Computed values

Formula  Space group  System  Method  Result  measured
Zn4S2SeTe  I-42m  -  PBEsol  lowest zone-center optical phonon frequency (negative if imaginary) 72.12 cm⁻¹  -
Al2O3  #194  at 4 GPa  r2SCAN  lowest zone-center optical phonon frequency (negative if imaginary) 153.4 cm⁻¹; lattice thermal conductivity (κ_xx + κ_yy + κ_zz)/3 at room temperature 19.80 W m⁻¹ K⁻¹; basal-plane (⊥ c) lattice thermal conductivity at room temperature 19.46 W m⁻¹ K⁻¹; lattice thermal conductivity parallel to c (300 K) 20.47 W m⁻¹ K⁻¹; κ_l,avg (300 K, no isotope scattering) 19.82 W m⁻¹ K⁻¹  Al2O3 (R-3c) at ambient pressure: thermal conductivity 29 W/(m K) (density 3800 kg/m3), thermal conductivity 36.3 W/(m K) (in the basal plane, 295 K, beam-offset frequency-domain thermoreflectance); Al2O3 (sapphire, R-3c) at ambient pressure: thermal conductivity 32.5 W/(m K) (single crystal, along c, 298 K)
LuBS3  #12  -  r2SCAN  lowest zone-center optical phonon frequency (negative if imaginary) 77.48 cm⁻¹; average high-frequency dielectric constant 6.947; polarization-averaged long-wavelength refractive index 2.636  -
Sr2CN2F2  P-3m1  -0.5% uniaxial strain along [1-100]  SevenNet-l3i5 (machine-learned potential)  lowest zone-center optical phonon frequency (negative if imaginary) 72.47 cm⁻¹  -